First-principles data

NaYIn2I6 (space group R3)
functional: HSE
computed smallest direct gap: 3.580 eV
hole mass (harmonic mean over directions): 1.592 m_e

zircon-type scandium vanadate (space group I41/amd), -1.2% uniaxial strain along [001]
functional: vdW-DF3-opt2
computed smallest direct gap: 2.607 eV
observed: unstrained ScVO4 (I41/amd): optical gap 3.49 eV (77 K, lowest band of the luminescence excitation spectrum)

SbPOCl8 (space group Pnma), at 1.5 GPa
functional: rVV10
computed smallest direct gap: 1.457 eV

FeIn3 (space group P42/mnm)
functional: HSE
computed smallest direct gap: 0.869 eV

Bi2GaS4Cl (space group C2/m), at 1.5 GPa
functional: mBEEF
computed smallest direct gap: 1.951 eV

ZnHgSSe (space group P3m1), on the lattice of CdHgSSe
functional: HSEsol
computed smallest direct gap: 0.873 eV

Ge6Se5Te (space group C2/m), +3% uniaxial strain along [100]
functional: TM
remark: doubtful: the gap is so narrow that the bands may be crossed or inverted
computed smallest direct gap: 0.032 eV

SrMg5P4 (space group P-3m1)
functional: GGA-PBEsol
computed smallest direct gap: 1.831 eV

C9H3I2NO2S (space group C2/c)
functional: HSE06+D3(BJ)
computed smallest direct gap: 3.607 eV
hole mass (harmonic mean over directions): 3.345 m_e

Sn2Pb2SeTe3 (space group C2/m)
functional: GGA-PBEsol
remark: doubtful: the gap is so narrow that the bands may be crossed or inverted
computed smallest direct gap: 0.069 eV

Pb7S5Se2 (space group R-3m), at 6 GPa
functional: MS2
remark: doubtful: the gap is so narrow that the bands may be crossed or inverted
computed smallest direct gap: 0.126 eV

C12H12N2Te2 (space group P-1)
functional: HLE17
computed smallest direct gap: 1.707 eV

GaAl4BP6 (space group Cm), +3% uniaxial strain along [010]
functional: r²SCAN
computed smallest direct gap: 1.308 eV

Cs2PdHgBr6 (space group I4/mmm), -3% uniaxial strain along [100], other dimensions held
functional: HSE
computed smallest direct gap: 2.556 eV
energy relative to the unstrained cell: 2.436 meV/atom
uniaxial stress, positive in tension: -0.690 GPa

RbAgC2 (space group P42/mmc), on the lattice of CsAgC2
functional: HSE12s
computed smallest direct gap: 3.925 eV
median energy of the optical transitions: 7.520 eV

CsInBiH (space group P3m1), +1% biaxial strain in the (0001) plane
functional: sX-LDA
remark: doubtful: the gap is so narrow that the bands may be crossed or inverted
computed smallest direct gap: 0.081 eV